Computed values

With HSE06 with spin-orbit coupling, we obtain for Tl2PbGeI6 (R3) a CB-edge spin splitting Δ_c from HSE06 of 46 meV, a HSE06 Rashba coefficient α_R at the CBM of 0.86 eV Å, a fraction of the CBM spin texture along a single axis (HSE06) of 50 %, a HSE06-calculated overall uniaxial share of spin polarisation at the conduction band edge of 50 %, a valley splitting at the valence band maximum (HSE06) of 0.000 meV and a HSE06 lowest direct band gap minus fundamental band gap, both including spin–orbit coupling of 0.00 eV.
Calculations on Rb2W3O9(TeO3) (P31c) with HSE06 with spin-orbit coupling yield a CB-edge spin splitting Δ_c from HSE06 of 0.000 meV and a HSE06 Rashba coefficient α_R at the CBM of 0.19 eV Å.
With HSE06 with spin-orbit coupling, we obtain for LiAlSe2 (Pna21) a CB-edge spin splitting Δ_c from HSE06 of 0.000 meV, an energy gap E_g from the HSE06 hybrid functional with spin–orbit interaction of 4.11 eV, a uniaxial share of the spin texture around the valence band maximum, calculated with HSE06 of 100 %, a HSE06 spin splitting at the valence band maximum of 2 meV, a HSE06 Rashba coefficient α_R at the CBM of 0.01 eV Å and an α_R (VBM, HSE06) of 0.14 eV Å. Experimentally, it has a band gap of 3.6 eV (powder, optical band gap).
Calculations on Tl2SnGeI6 (R3) with HSE06 with spin-orbit coupling yield a CB-edge spin splitting Δ_c from HSE06 of 20 meV, a HSE06 Rashba coefficient α_R at the CBM of 0.69 eV Å, a fraction of the CBM spin texture along a single axis (HSE06) of 50 %, a HSE06-calculated overall uniaxial share of spin polarisation at the conduction band edge of 50 %, a valley splitting at the valence band maximum (HSE06) of 0.000 meV and a HSE06 lowest direct band gap minus fundamental band gap, both including spin–orbit coupling of 0.00 eV.
Calculations on ScHIBr (Cmc21) with HSE06 with spin-orbit coupling yield a CB-edge spin splitting Δ_c from HSE06 of 19 meV, an energy gap E_g from the HSE06 hybrid functional with spin–orbit interaction of 2.92 eV, a HSE06 spin splitting at the valence band maximum of 0.000 meV, an α_R (VBM, HSE06) of 0.00 eV Å, a HSE06 lowest direct band gap minus fundamental band gap, both including spin–orbit coupling of 0.29 eV and a valley splitting at the valence band maximum (HSE06) of 0.000 meV.
Calculations on Ca2BeAsP (Cmc21) with HSE06 with spin-orbit coupling yield a CB-edge spin splitting Δ_c from HSE06 of 3 meV, an energy gap E_g from the HSE06 hybrid functional with spin–orbit interaction of 0.25 eV, a uniaxial share of the spin texture around the valence band maximum, calculated with HSE06 of 99 %, a HSE06 spin splitting at the valence band maximum of 3 meV, an α_R (VBM, HSE06) of 0.28 eV Å and a HSE06 lowest direct band gap minus fundamental band gap, both including spin–orbit coupling of 1.15 eV.
With HSE06 with spin-orbit coupling, we obtain for La2GeI2 (P-3m1) a CB-edge spin splitting Δ_c from HSE06 of 0.000 meV, an energy gap E_g from the HSE06 hybrid functional with spin–orbit interaction of 0.44 eV, a HSE06 spin splitting at the valence band maximum of 0.000 meV, a HSE06 linear spin-splitting constant α_CBM of 0.00 eV Å, an α_R (VBM, HSE06) of 0.00 eV Å and a HSE06 lowest direct band gap minus fundamental band gap, both including spin–orbit coupling of 0.17 eV.
With HSE06 with spin-orbit coupling, we obtain for NaLa(SO4)2·H2O (P3121) a CB-edge spin splitting Δ_c from HSE06 of 0.000 meV, an energy gap E_g from the HSE06 hybrid functional with spin–orbit interaction of 7.74 eV, a HSE06 spin splitting at the valence band maximum of 4 meV, a HSE06 Rashba coefficient α_R at the CBM of 0.00 eV Å, a VBM k-linear spin-splitting strength (HSE06+SOC) of 0.04 eV Å and a HSE06 lowest direct band gap minus fundamental band gap, both including spin–orbit coupling of 0.00 eV.
With HSE06 with spin-orbit coupling, we obtain for AgBiHgI6 (P312) a CB-edge spin splitting Δ_c from HSE06 of 183 meV, an energy gap E_g from the HSE06 hybrid functional with spin–orbit interaction of 1.61 eV, a HSE06 spin splitting at the valence band maximum of 0.000 meV, an α_R (VBM, HSE06) of 0.03 eV Å, a HSE06 lowest direct band gap minus fundamental band gap, both including spin–orbit coupling of 0.03 eV and a valley splitting at the valence band maximum (HSE06) of 0.000 meV.
With HSE06 with spin-orbit coupling, we obtain for PbLa3BiO4(SO4)S2 (Cc) a CB-edge spin splitting Δ_c from HSE06 of 489 meV, a HSE06 Rashba coefficient α_R at the CBM of 4.04 eV Å, a HSE06 Rashba fraction of the CBM spin texture of 49 %, a fraction of the CBM spin texture along a single axis (HSE06) of 93 %, a HSE06-calculated overall uniaxial share of spin polarisation at the conduction band edge of 91 % and a valley splitting at the valence band maximum (HSE06) of 0.000 meV.
Calculations on RbZn2SbTe (I4mm) with HSE06 with spin-orbit coupling yield a CB-edge spin splitting Δ_c from HSE06 of 0.000 meV, an energy gap E_g from the HSE06 hybrid functional with spin–orbit interaction of 0.62 eV, a HSE06 spin splitting at the valence band maximum of 0.000 meV, a HSE06 Rashba coefficient α_R at the CBM of 0.03 eV Å, an α_R (VBM, HSE06) of 0.07 eV Å and a HSE06 lowest direct band gap minus fundamental band gap, both including spin–orbit coupling of 0.02 eV.
With HSE06 with spin-orbit coupling, we obtain for Ba2PtH4 (P-6m2) a CB-edge spin splitting Δ_c from HSE06 of 6 meV, an energy gap E_g from the HSE06 hybrid functional with spin–orbit interaction of 0.76 eV, a uniaxial share of the spin texture around the valence band maximum, calculated with HSE06 of 99 %, a HSE06 spin splitting at the valence band maximum of 43 meV, an α_R (VBM, HSE06) of 0.71 eV Å and a HSE06 lowest direct band gap minus fundamental band gap, both including spin–orbit coupling of 0.22 eV.